Experimentally, NbTe2 (monoclinic distorted 1T, C2/m) has a highest zone-centre phonon of 254.1 cm⁻¹ (Raman spectroscopy).
Q: What does DFT-LDA give for 1T-niobium(IV) telluride in P$\bar{3}$m1 (remark: without LO-TO splitting)?
A: The highest zone-center phonon is 261 cm⁻¹.

Q: What does GGA-PBE give for HfSc3N4 in Pm-3m (-1.5% uniaxial strain along [001]) (remark: without LO-TO splitting)?
A: The highest zone-center phonon is 547 cm⁻¹.

Q: What does PET-MAD-S 1.6 (machine-learned potential) give for Ge$_{5}$Si$_{3}$ in P3m1 (+1.5% biaxial strain parallel to (0001)) (remark: without LO-TO splitting)?
A: The highest zone-center phonon is 398 cm⁻¹.

Task: estimate the MACE-MPA-0 (machine-learned potential) result for AlScLu$_{2}$O$_{6}$ in P4/mmm (remark: without LO-TO splitting).
Answer: highest zone-center phonon 857 cm⁻¹

Q: What does PET-OMAD-S (machine-learned potential) give for titanium(III) nitride (TiN) (-3% biaxial strain parallel to (001)) (remark: without LO-TO splitting)?
A: The highest zone-center phonon is 618 cm⁻¹.

Q: What does GGA-PBEsol give for Al2CO in P-6m2 (at 9 GPa) (remark: without LO-TO splitting)?
A: The highest zone-center phonon is 795 cm⁻¹.

Q: What does PET-MAD-S 1.6+D3(BJ) (machine-learned potential) give for GaIn$_{3}$Se$_{2}$S$_{2}$ in P3m1 (remark: without LO-TO splitting)?
A: The highest zone-center phonon is 301 cm⁻¹.

Q: What does rVV10 give for SbBN$_{2}$ in P$\bar{6}$m2 (cell parameters taken from AlBN$_{2}$) (remark: without LO-TO splitting)?
A: The highest zone-center phonon is 1560 cm⁻¹.

Task: estimate the PET-OMat-S (machine-learned potential) result for Ni$_{6}$SiS$_{2}$ in I4mm (remark: without LO-TO splitting).
Answer: highest zone-center phonon 442 cm⁻¹

Task: estimate the PET-OMat-S (machine-learned potential) result for HfTiN in Pmn21 (remark: without LO-TO splitting).
Answer: highest zone-center phonon 556 cm⁻¹

Task: estimate the Tersoff (force field) result for Si$_{5}$Ge$_{3}$ in P$\bar{4}$3m (under 2 GPa) (remark: without LO-TO splitting).
Answer: highest zone-center phonon 512 cm⁻¹

In experiments on unstrained AlAs (zinc blende, F-43m), the highest zone-centre phonon is 363 cm⁻¹ (Raman).
Q: What does GGA-PBE give for zinc-blende AlAs in F-43m (+4.5% shear strain between [001] and [110]) (remark: without LO-TO splitting)?
A: The highest zone-center phonon is 351 cm⁻¹.

Q: What does GGA-PBEsol give for CsPbI2Br in P4/mmm (remark: without LO-TO splitting)?
A: The highest zone-center phonon is 100 cm⁻¹.

Q: What does DFT-LDA give for wurtzite aluminum monophosphide in P6$_{3}$mc (-1.2% biaxial strain parallel to (11$\bar{2}$0)) (remark: without LO-TO splitting)?
A: The highest zone-center phonon is 447 cm⁻¹.

Task: estimate the PET-MAD-S 1.6 (machine-learned potential) result for MgHgS2 in P4/mmm (remark: without LO-TO splitting).
Answer: highest zone-center phonon 269 cm⁻¹

Task: estimate the SevenNet-0 (machine-learned potential) result for SnCoBaSe$_{4}$ in I$\bar{4}$ (remark: without LO-TO splitting).
Answer: highest zone-center phonon 214 cm⁻¹

When MgO (rocksalt, Fm-3m) is measured, the highest zone-centre phonon is 396 cm⁻¹ (single crystal, 300 K, infrared spectroscopic ellipsometry).
Task: estimate the GGA-PBE result for magnesium monoxide (MgO) in F$\bar{4}$3m (remark: without LO-TO splitting).
Answer: highest zone-center phonon 479 cm⁻¹

Experiment gives unstrained ZrO2 (tetragonal, P42/nmc) a highest zone-centre phonon of 648 cm⁻¹ (powder, Raman spectroscopy).
Task: estimate the rigid-ion Morse (force field) result for t-zirconium(IV) oxide (+1.2% biaxial strain parallel to (001)) (remark: doubtful; without LO-TO splitting).
Answer: highest zone-center phonon 720 cm⁻¹

Q: What does MACE-MPA-0 (machine-learned potential) give for W$_{2}$TeO$_{9}$ in Cmmm (remark: without LO-TO splitting)?
A: The highest zone-center phonon is 913 cm⁻¹.

Q: What does GGA-PBE give for titanium disilicide (TiSi$_{2}$) in Fm$\bar{3}$m (remark: without LO-TO splitting)?
A: The highest zone-center phonon is 294 cm⁻¹.

Q: What does rev-vdW-DF2 give for chromium diselenide (CrSe$_{2}$) in P6$_{3}$/mmc (-2% biaxial strain parallel to (0001)) (remark: without LO-TO splitting)?
A: The highest zone-center phonon is 402 cm⁻¹.

Q: What does PET-OMat-S (machine-learned potential) give for Mg$_{5}$S$_{3}$Se$_{2}$ in Cm (remark: without LO-TO splitting)?
A: The highest zone-center phonon is 353 cm⁻¹.

Task: estimate the GGA-PBEsol result for YLuO$_{3}$ in P3m1 (remark: without LO-TO splitting).
Answer: highest zone-center phonon 524 cm⁻¹

Q: What does GGA-PBE give for Ge2ZrSnO6 in Fm-3m (remark: without LO-TO splitting)?
A: The highest zone-center phonon is 841 cm⁻¹.

Q: What does MS2 give for rock-salt LaS in Fm-3m (remark: without LO-TO splitting)?
A: The highest zone-center phonon is 263 cm⁻¹.

Task: estimate the rigid-ion Morse (force field) result for SnGeO4 in Cmmm (+1.6% uniaxial strain along [100]) (remark: without LO-TO splitting).
Answer: highest zone-center phonon 905 cm⁻¹

Task: estimate the MACE-MPA-0 (machine-learned potential) result for NbNa$_{3}$O$_{8}$ in I$\bar{4}$2m (remark: without LO-TO splitting).
Answer: highest zone-center phonon 854 cm⁻¹

Q: What does r2SCAN meta-GGA give for GaSc$_{3}$YN$_{5}$ in R3m (remark: without LO-TO splitting)?
A: The highest zone-center phonon is 658 cm⁻¹.

Measurements on Si0.5Ge0.5 (diamond-type random alloy, Fd-3m) find a highest zone-centre phonon of 490 cm⁻¹ (film, 300 K, Raman scattering).
Q: What does GGA-PBEsol give for SiGe in Pm (-1% strain applied along the [001] axis) (remark: without LO-TO splitting)?
A: The highest zone-center phonon is 477 cm⁻¹.

Q: What does MACE-MPA-0 (machine-learned potential) give for Sr$_{2}$CsAsCl$_{2}$ in P$\bar{6}$m2 (shear strain of +0.75% between the [0001] and [1$\bar{1}$00] directions) (remark: without LO-TO splitting)?
A: The highest zone-center phonon is 181 cm⁻¹.

Q: What does GGA-PBE give for a 2D sheet of Mo$_{2}$SSe$_{3}$ (+4% uniaxial strain along the shortest lattice vector) (remark: without LO-TO splitting)?
A: The highest zone-center phonon is 394 cm⁻¹.

Task: estimate the r²SCAN+D3(BJ) result for AlRu$_{2}$Ti in P4/mmm (+3% strain applied along the [001] axis) (remark: without LO-TO splitting).
Answer: highest zone-center phonon 345 cm⁻¹